First-principles data

formula & symmetry & case & method & remark & result & experimental value \\
\hline
Ir8Ge & I4/mmm & - & PET-OMat-S (machine-learned potential) & - & formation energy from the elements 0.1 eV per atom & - \\
TiPt8 & I4/mmm & - & DFT (r2SCAN) & - & formation energy from the elements -0.5 eV per atom & - \\
Cd6S2SeTe3 & Cm & -1% equibiaxial strain in (001) & HSEsol & - & calculated minimum direct energy gap 1.093 eV & - \\
PtSn4 & Ccce & - & DFT (r2SCAN) & doubtful: the k-mesh, or the interpolation on it, may be too coarse & a-axis length 6.460 Å; length of lattice vector b 11.46 Å; c 6.459 Å & a = 6.404, b = 11.309, c = 6.365 Å (single crystal, 100 K, single-crystal X-ray diffraction, on the paper's own axes) \\
Hf5TaAg2 & P-4m2 & - & DFT (r2SCAN) & - & a-axis length 5.433 Å; c 5.401 Å; calculated density 13.43 g cm⁻³; mean nearest-neighbor separation 2.772 Å; smallest first-neighbour distance of tantalum 2.701 Å; longest Ta–neighbour distance in the first coordination sphere 3.305 Å & - \\
Y2MnZrS6 & R3 & - & DFT (LDA) & - & electron band mass 1.31 m₀ & - \\
SnH3BrClF & Pnma & - & r²SCAN+D3(BJ) & doubtful & electron band mass 2.92 m₀ & - \\
ZrMg2Ga & I4/mmm & - & DFT (r2SCAN) & - & calculated density 4.242 g cm⁻³; mean nearest-neighbor separation 2.851 Å; a-axis length 4.032 Å; c 10.09 Å; avg. NN distance at the Mg site (12 neighbors) 3.103 Å & - \\
Ni6CuAgIn4 & I4/mmm & on the lattice of Ni6CuAgAl4 & LDA (VWN) & - & near-Fermi-level density of states (DOS, window half-width ≈ 0.4 eV) 0.440 states/eV per atom & - \\
Sr3Fe2O4Cl2 & I4/mmm & - & SCAN+rVV10 & - & magnetization M 0.7 μB/atom & - \\
Cd4ZnSe5 & I-4 & -1.2% biaxial strain in the (001) plane & DFT-PBEsol & - & electron band mass 0.06 m₀ & - \\
C16H20S2 & P-1 & at 2 GPa & CHGNet 0.3.0+D3(BJ) (machine-learned potential) & - & average volume per atom 8 Å³/atom & - \\